Computed values

PET-OMat-S (machine-learned potential) run on Mg4O3S (Pm-3m) finished: volume = 12.0 Å³/atom
DFT-LDA run on SSeZr (C2/m) finished: volume = 22.4 Å³/atom
DFT (PBEsol) run on Ba3SiO5 (I4/mcm) finished: static permittivity = 27.9
WC run on Ni3Cu2Al5 (P4/mmm), (110) surface, 6.2 Å film (remark: doubtful: it includes the strain energy of another functional's geometry) finished: surface energy = 1.75 J/m2
optB88-vdW run on maslovite (BiPtTe), (001)-oriented surface, 10.1 Å thick finished: work function = 4.32 eV
DFT (PBEsol) run on GeSi2C2Sn (P3m1), In substituting for Si (site 2 of 4), 1 in 12 finished: lattice constant a = 3.479 Å, lattice constant c = 17.82 Å, mean distance from the doped site to its nearest neighbour = 2.185 Å, change in volume per atom = 1.206 %
r2SCAN+rVV10 run on rock-salt indium nitride (001), 11.6 Å thick (remark: doubtful: it includes the strain energy of another functional's geometry) finished: surface energy = 1.24 J/m2
PBE+D3(BJ) run on S5SeSn3 (R3), 2D slab, 1 ML finished: cleavage energy = 0.32 J/m2
r2SCAN meta-GGA run on Mo2N4TaW (P2/m), neutral tantalum monovacancy, vs. pure elements, 32 atoms/cell finished: defect formation energy = 1.47 eV
PBE0 run on LiGeNbO5 (Pnma) finished: calculated band gap = 5.84 eV
DFT (PBEsol) run on Br3Cs2I3Mg2 (Pm), iodine-site tellurium (site 1 of 3), 11.1% Te-doped (remark: doubtful) finished: net spin moment of the cell = 1 μB
r2SCAN+D3(BJ) run on NbW3S3Se4Te (Cm) finished: density = 7.984 g/cm³, mean distance to the nearest neighbour = 2.479 Å, lattice constant a = 26.43 Å, lattice constant b = 3.321 Å, lattice constant c = 5.747 Å, β of the conventional cell = 102.5 °
DFT (PBE) run on MnNi2Si (110) (Fm-3m), 8.1 Å thick finished: surface energy = 1.50 J/m2
AM05 run on cubic spinel zinc indate finished: volume = 13.0 Å³/atom
optB86b-vdW run on HfS5SeSn2 (P3m1), selenium-site chlorine, 1 in every 4 substituted (remark: doubtful) finished: calculated widest gap near the Fermi level = 0.801 eV
DFT (PBE) run on HfSe5TeZr2 (Cm), 2D slab, 1 ML finished: work function = 5.07 eV
DFT (PBEsol) run on wurtzite GaN (P63mc) finished: lattice constant a = 3.184 Å, lattice constant c = 5.188 Å; vs experiment: a = 3.189, c = 5.182 Å (hexagonal, 300 K)
PBE+D3 run on AlAs2Ga3Sb2 (11-20) (P3m1), 4.2 Å thick finished: electron affinity = 3.52 eV
HSE06@PBE run on monoclinic zirconia (P21/c) finished: calculated widest gap near the Fermi level = 5.540 eV, calculated gap between filled and empty levels = 5.540 eV; vs experiment: band gap 5.5 eV
DFT (PBE) run on GaAlN2 (Pm), C substituting for N (site 6 of 6), 1 in 12 (remark: doubtful: it includes the strain energy of another functional's geometry) finished: substitution energy = 3.34 eV
MACE-MPA-0 (machine-learned potential) run on AuNi2 (C2/m) finished: lowest optical phonon at the zone centre (negative if imaginary) = 53.46 cm⁻¹
DFT-LDA run on C4Ge3Si (P-43m), silicon-site antimony, 1 in every 4 substituted (remark: doubtful) finished: net spin moment of the cell = 0.000 μB, largest spin moment on one atom = 0.000 μB
DFT (PBEsol) run on BaCu2As2, (101) film, about 8 Å thick (on the ordered crystal's own axes), with P for the outermost As finished: density of states within about 0.2 eV of the Fermi level = 0.358 states/eV per atom
PET-OMAD-S (machine-learned potential) run on MoTaW2 (010) (Cmm2), 9.0 Å thick finished: surface energy = 3.14 J/m2